La5Sn3Br (P63/mcm): calculated and measured properties

Volume. Calculations give 31.85 Å³/atom with DFT-PBE and 31.95 Å³/atom with DFT-r2SCAN. Experiment gives 30.97 Å³/atom (diffraction).

Lattice constant a. Calculations give 9.72 Å with DFT-r2SCAN. Experiment gives 9.637 Å.

Lattice constant c. Calculations give 7.019 Å with DFT-r2SCAN. In the lab it is 6.931 Å.